Formula  Space group  System  Theory  Volume per atom [Å^3/atom]  experiment
Fe₂Co₃Ni₃  P-4m2  -  GGA-PBEsol  10.6  -
MnFePt  I4mm  -  GGA-PBE  13.5  -
Ta₃W₂C₅  Immm  (001) plane strained biaxially by -1%  GGA-PBE  10.8  -
A7 antimony  -  uniaxial strain ∥ [11-20]: +0.5%  GGA-PBE  31.8  unstrained Sb (R-3m): volume 30.21 Å³/atom (299 K, diffraction)
Li₂InCd  Fm-3m  at 2 gigapascals  r2SCAN meta-GGA  17.4  -
W₃MoSe₄Te₄  Pmm2  -  PBE+D3(BJ)  22.2  -
ThSbTe  P4/nmm  -  r2SCAN meta-GGA  30.3  -
HfNbTi₂Si₄  Pmmm  (001) plane strained biaxially by -1%  GGA-PBEsol  15.1  -
germanium monosulfide  R3m  (0001) plane strained biaxially by -1.5%  DFT-LDA  18.6  unstrained GeS (Pnma): volume 20.48 Å³/atom (diffraction)
MgHg3Zn2S6  P3m1  -  PET-MAD-S 1.6 (machine-learned potential)  23.3  -
ZrWC  P3m1  (11-20) plane strained biaxially by -0.75%  CHGNet 0.3.0 (machine-learned potential)  14.4  -
Ta₄S₃Se₅  Pm  (001) plane strained biaxially by -0.5%  PBE+D3(BJ)  20.4  -
CoPd₂Fe  P4/mmm  -  GGA-PBE  13.6  -
RhCu  Pmma  -1.2% uniaxial strain along [010]  GGA-PBE  13.2  -
yttrium scandate  P3m1  -  WC  12.1  -
Ti₂CSi  R-3m  (0001) plane strained biaxially by +0.8%  GGA-PBEsol  12.9  -
gold monosulfide  F-43m  -  MACE-MPA-0 (machine-learned potential)  22.9  -
WTiO4  P21/c  -  GGA-PBE  11.2  -
24R-silicon carbide  -  (0001) plane strained biaxially by +1.5%  MACE-MPA-0 (machine-learned potential)  10.8  unstrained SiC (24-layer polytype, R3m): volume 10.37 Å³/atom (diffraction)
SnZnSeTe  Pm  (001) plane strained biaxially by -2%  GGA-PBEsol  27.0  -
NaInS2  R-3m  +2.4% biaxial strain in the (0001) plane  PET-OMat-S+D3(BJ) (machine-learned potential)  21.2  unstrained NaInS2 (R-3m): volume 20.76 Å³/atom (diffraction)
HgZnS₂  P3m1  -  PET-MAD-S 1.6 (machine-learned potential)  22.7  -
Ru₄N  Pm-3m  -  GGA-PBE  12.7  -
In3GaP3Sb  Pm  +1% uniaxial strain along [010]  rSCAN  26.5  -
MgSnCTe  R3m  -  PET-MAD-S 1.6 (machine-learned potential)  24.7  -
ZrSiO4  C2  -  rigid-ion Morse (force field)  24.4  ZrSiO4 (I41/amd): volume 10.99 Å³/atom (diffraction)
thallium  P6₃/mmc  at 1.5 gigapascals  r2SCAN meta-GGA  29.0  Tl (P63/mmc) at ambient pressure: volume 28.04 Å³/atom (5 K, diffraction)
In₂GaAlO₆  P-6m2  at 9 gigapascals  RPBE  11.4  -
GaAl3O6  R-3  -  GGA-PBEsol  9.3  -
Hf₃WO₈  Pmmm  -  PET-OMAD-S (machine-learned potential)  10.4  -
Ru₃Co₅  Pmm2  (010) plane strained biaxially by -3%  MACE-MPA-0 (machine-learned potential)  11.7  -
Sn₇Si  P3m1  (0001) plane strained biaxially by +1.5%  GFN1-xTB (tight binding)  33.2  -